DFT results

## PtNi2 (Cmcm), (001) surface, 9.2 Å film
r2SCAN results
magnetization M: 0.73 μ_B/atom

## orthorhombic ScTi2NbC4 (#74)
r2SCAN+rVV10 results
average volume per atom: 10.9 Å³ per atom

## fcc copper
SCAN+rVV10 results
average DOS within approximately ±0.4 eV of the Fermi level: 0.287 states/eV per atom

## YRu4P2 (P42/mnm), Cu substituting for Ru, 1 in 16
HSE06 results
ΔE_sub: 0.64 eV

## LaScO3 (P-6m2), (11-20) surface, 14.8 Å film
mBEEF results
ionization potential: 5.26 eV

## Ta3Mo5 (I4/mmm)
mBEEF results
remark: doubtful: it includes the strain energy of another functional's geometry
ΔEf: -0.16 eV per atom

## tetragonal NiZnAs (#129), point defect Zn_Ni⁰, 24-atom cell
PBEsol results
average DOS within approximately ±0.4 eV of the Fermi level: 0.369 states/eV per atom

## Zr3O (P6322)
r2SCAN results
a-axis length: 5.652 Å
lattice parameter c: 5.195 Å
crystallographic density Dx: 6.694 g cm⁻³
mean nearest-neighbor separation: 2.273 Å
shortest nearest-neighbor distance: 2.273 Å
lab value: Zr3O (P6322): a = 5.617, c = 5.185 Å (powder, doped, neutron diffraction)

## zircon-type thulium vanadate (100) surface, 3.5 Å film
HSE06 results
EA: 3.28 eV

## tetragonal Mo2GeSi3 (#99)
mBEEF results
remark: doubtful: it includes the strain energy of another functional's geometry
ΔEf: -0.34 eV per atom

## Ta2WCu (P4/mmm), (110) surface, 4.6 Å film
PBEsol results
γ_surf: 2.61 J/m^2

## γ-TiCu, point defect Li_Cu, 25% Li
PBEsol results
average DOS within approximately ±0.4 eV of the Fermi level: 0.631 states/eV per atom

## trigonal Mg7In2Ga (#156), point defect v_Ga⁰, 70-atom cell
r2SCAN results
average DOS within approximately ±0.4 eV of the Fermi level: 0.343 states/eV per atom

## Sc4HfTiO10 (Cm), Cd substituting for Sc (site 1 of 4), 1 in 12
r2SCAN results
ΔE_sub: 8.82 eV

## 312 MAX phase Zr3C2Sn, point defect Mo_Zr (3-fold site), 1 in 18
HSE06 results
average DOS within approximately ±0.4 eV of the Fermi level: 0.283 states/eV per atom

## rhombohedral Co4Pt2Cu (#166)
PET-OMat-S (machine-learned potential) results
lowest optical phonon frequency at Γ (imaginary shown as negative): 43.05 1/cm